Calculated properties

[PET-MAD-S 1.6 (machine-learned potential)] ordered CdSe0.8Te0.2 (space group R3m, rhombohedral), (11-20) in-plane biaxial strain of -0.5%: volume = 29.9 Å³ per atom
[PBEsol] PbHfS3 (space group R3c), -0.8% biaxial strain in the (0001) plane: volume = 23.2 Å³ per atom [experiment: unstrained PbHfS3 (Pnma): volume = 23.40 Å³/atom (diffraction)]
[PBEsol+U] PuBr3, 2D form: ionization potential = 6.39 eV
[rev-vdW-DF2] SnMoS2Se2 (space group P-3m1, trigonal): formation energy = -0.42 eV per atom
[PBEsol] Sc2CoGaGe (space group C2/m): density of states within about 0.2 eV of the Fermi level = 0.678 states/eV per atom
[LDA] Y3Zn2Ga (space group P-3m1, trigonal), (0001) in-plane biaxial strain of +1.6%: density of states within about 0.2 eV of the Fermi level = 0.937 states/eV per atom
[r²SCAN] NbMo2Pt2Ge6 (space group Cm, monoclinic): formation energy = -0.07 eV per atom
[vdW-DF3-opt2] ordered AuCd0.5Zn0.5 (space group P4/mmm, tetragonal), input structure: Cmmm, No. 65 (remark: doubtful): mean Fermi velocity = 14.00 10⁵ m/s
[PBEsol] Fe8Sn (space group I4/mmm): lattice constant a = 7.411 Å, lattice constant c = 3.944 Å, density = 8.669 g/cm³, mean distance to the nearest neighbour = 2.399 Å
[LDA] Nb10Pb7 (space group P-31m, trigonal): density of states within about 0.4 eV of the Fermi level = 0.670 states/eV per atom
[r2SCAN+rVV10] Hf3Zr3PtPd (space group R3, rhombohedral): density of states within about 0.2 eV of the Fermi level = 1.070 states/eV per atom
[HSE06] Ba2Pt3CuSn4 (space group P-4m2, tetragonal), pressure: 1 GPa: calculated band gap = 0.00 eV